Computed values

Measurements on In0.75Al0.25P (alloy, P63mc) find a band gap of 2.05 eV (nanostructure, 300 K, cathodoluminescence).
Q: What does hybrid DFT (HSE06) give for ordered In0.75Al0.25P in R3m?
A: The calculated VBM–CBM gap is 1.85 eV.

Q: What does rMS-RPBEl give for ZnSc4Zr in P4/mmm?
A: The calculated VBM–CBM gap is 0.00 eV.

Q: What does r2SCAN+rVV10 give for ordered YIn0.5Al0.5 in Amm2?
A: The calculated VBM–CBM gap is 0.00 eV.

Q: What does B1WC give for Mg2SiGeBi4 in I-4 (on the lattice of Mg2SiGeSb4)?
A: The calculated VBM–CBM gap is 0.15 eV.

Task: estimate the optB86b-vdW result for Ca5Mg in P-6m2.
Answer: calculated VBM–CBM gap 0.00 eV

Q: What does hybrid DFT (HSE06) give for VTa2B2 in P4/mbm (on the lattice of VMo2B2)?
A: The calculated VBM–CBM gap is 0.00 eV.

Experiment gives Ag2ZnGeS4 (tetragonal, I-42m) a band gap of 2.5 eV.
Q: What does hybrid DFT (HSE06) give for kesterite Ag2ZnGeS4 in I-4?
A: The calculated VBM–CBM gap is 2.16 eV.

Task: estimate the hybrid DFT (HSE06) result for Co2AlGe2 in P-3m1 (-2% biaxial strain in the (0001) plane).
Answer: calculated VBM–CBM gap 0.00 eV

Q: What does DFT-PBEsol give for RhCu2 in Immm?
A: The calculated VBM–CBM gap is 0.00 eV.

Task: estimate the optPBE-vdW result for MgTiIrZn in F-43m.
Answer: calculated VBM–CBM gap 0.00 eV

Task: estimate the TM result for ZnIn2SnN4 in I-4 (on the lattice of ZnGa2SnN4) (remark: doubtful: the gap is so narrow that the bands may be crossed or inverted).
Answer: calculated VBM–CBM gap 0.09 eV

Q: What does PBEsol+U give for MgZn2Te3 in P3m1 (on the lattice of MgCd2Te3)?
A: The calculated VBM–CBM gap is 0.78 eV.

Task: estimate the HLE16 result for Mg2CuInS4 in I-42m.
Answer: calculated VBM–CBM gap 2.32 eV

Q: What does evGW@r2SCAN give for Ba2MgP2 in Cmc21?
A: The calculated VBM–CBM gap is 1.69 eV.

Q: What does hybrid DFT (HSE06) give for AlNbPt2 in P4/mmm?
A: The calculated VBM–CBM gap is 0.00 eV.

Q: What does HSE06+D3(BJ) give for Pd2PtTeS4Se in P1?
A: The calculated VBM–CBM gap is 0.00 eV.

Q: What does DFT (LDA) give for RuPdGe2 in P4/mmm?
A: The calculated VBM–CBM gap is 0.00 eV.

Q: What does r2SCAN+SOC give for cubic lanthanum ferrite?
A: The calculated VBM–CBM gap is 0.00 eV.

Q: What does r2SCAN+SOC give for Y4Bi3Sb in Cmmm?
A: The calculated VBM–CBM gap is 0.00 eV.

Experiment gives unstrained GaTe (monoclinic layered, C2/m) a band gap of 1.66 eV (photoluminescence).
Task: estimate the DFT (LDA) result for gallium telluride in R3m (on the lattice of GaSe).
Answer: calculated VBM–CBM gap 0.00 eV

When unstrained Sr2Sb2O2S3 (P21/c) is measured, the band gap is 2.44 eV (powder, diffuse reflectance).
Q: What does DD-RSH-CAM give for Sr2Sb2O2S3 in C2/m (+1.2% biaxial strain in the (001) plane)?
A: The calculated VBM–CBM gap is 1.71 eV.

As measured, unstrained TeO2 (α, P41212) has an optical gap of 3.75 eV.
Q: What does DFT (r2SCAN) give for tellurium dioxide in Fdd2 (+4.5% shear strain between [100] and [010])?
A: The calculated VBM–CBM gap is 3.47 eV.

Q: What does DFT (LDA) give for RuRhAl2 in P4/mmm?
A: The calculated VBM–CBM gap is 0.00 eV.

Q: What does DD-r2SCANH give for Al2SSe2 in Cc?
A: The calculated VBM–CBM gap is 4.43 eV.

Task: estimate the hybrid DFT (HSE06) result for TiCuAl in Immm.
Answer: calculated VBM–CBM gap 0.00 eV

Q: What does hybrid DFT (HSE06) give for CdHgZnSe3 in Imm2?
A: The calculated VBM–CBM gap is 1.06 eV.

Task: estimate the hybrid DFT (HSE06) result for Rh3Al5 in P-6m2.
Answer: calculated VBM–CBM gap 0.00 eV

Task: estimate the hybrid DFT (HSE06) result for Cd2SeTe in Pmm2.
Answer: calculated VBM–CBM gap 1.34 eV

Experiment gives unstrained YAl2 (Fd-3m) a band gap of 0 eV (a metal, no gap).
Task: estimate the hybrid DFT (HSE06) result for yttrium dialuminide in P6/mmm (+1% biaxial strain in the (0001) plane).
Answer: calculated VBM–CBM gap 0.00 eV

In the lab, Si0.5Ge0.5 (alloy, amorphous) shows an optical gap of 1.43 eV (film, hydrogenated a-Si,Ge:H, about 50 at.% Ge, magnetron sputtered, Tauc plot).
Task: estimate the GFN1-xTB (tight binding) result for 2H-Si0.5Ge0.5 (at 6 GPa).
Answer: calculated VBM–CBM gap 0.37 eV

Task: estimate the optB88-vdW result for Cu2CdSnSe3Te in Cm.
Answer: calculated VBM–CBM gap 0.00 eV

Q: What does GW (G0W0 from r2SCAN) give for Ba6S5Te in C2/m?
A: The calculated VBM–CBM gap is 3.33 eV.